Q: What does DFT-LDA give for Sc2GaAlS6 (R3)?
A: The mean atomic volume is 18.7 A^3/atom.

Q: What does GGA-PBE give for tetragonal W₄VGeSi₉ (I4mm)?
A: The mean atomic volume is 13.7 A^3/atom.

Task: estimate the optB88-vdW result for monoclinic Sn₃GeO₄ (Cm) (at 3 GPa).
Answer: mean atomic volume 16.9 A^3/atom

Task: estimate the GGA-PBE result for hcp rhenium.
Answer: mean atomic volume 14.9 A^3/atom
In experiments on it, the volume is 14.71 Å³/atom (diffraction).

Q: What does PET-OMAD-S (machine-learned potential) give for MgCdF4 (Cmmm) (+1.5% biaxial strain in the (010) plane)?
A: The mean atomic volume is 13.5 A^3/atom.

Task: estimate the GGA-PBEsol result for hexagonal NbN (niobium(III) nitride) (P6̄2m).
Answer: mean atomic volume 11.2 A^3/atom
As measured, NbN (Fm-3m) has a volume of 10.50 Å³/atom (diffraction).

Q: What does GGA-PBEsol give for rhombohedral PbGe₂C (R3m) (+1.6% biaxial strain in the (11-20) plane)?
A: The mean atomic volume is 21.1 A^3/atom.

Task: estimate the r2SCAN+D3(BJ) result for HgZnSe2 (C2/m).
Answer: mean atomic volume 21.7 A^3/atom

Q: What does PET-OMat-S (machine-learned potential) give for Ge3N4 (P31c) (+0.5% biaxial strain in the (0001) plane)?
A: The mean atomic volume is 12.9 A^3/atom.

Task: estimate the Stillinger-Weber (force field) result for orthorhombic Cd₂SSe (I2₁2₁2₁) (-2% biaxial strain in the (001) plane).
Answer: mean atomic volume 25.6 A^3/atom

Q: What does GGA-PBEsol give for tetragonal La₂MgGeO₆ (P4/mmm)?
A: The mean atomic volume is 11.5 A^3/atom.

Task: estimate the PET-OMAD-S (machine-learned potential) result for monoclinic YSc₂N₃ (C2/m).
Answer: mean atomic volume 12.2 A^3/atom

Task: estimate the RPBE result for orthorhombic Sn₄Cu (Ccce) (+1% biaxial strain in the (001) plane).
Answer: mean atomic volume 26.1 A^3/atom

Q: What does GGA-PBE give for monoclinic AlGa₂InP₄ (Pm) (+1% biaxial strain in the (010) plane)?
A: The mean atomic volume is 22.5 A^3/atom.

Task: estimate the MACE-MPA-0 (machine-learned potential) result for trigonal PtCu₄Co₃ (P3m1).
Answer: mean atomic volume 12.3 A^3/atom

Task: estimate the r²SCAN result for hexagonal trirubidium antimonide.
Answer: mean atomic volume 49.5 A^3/atom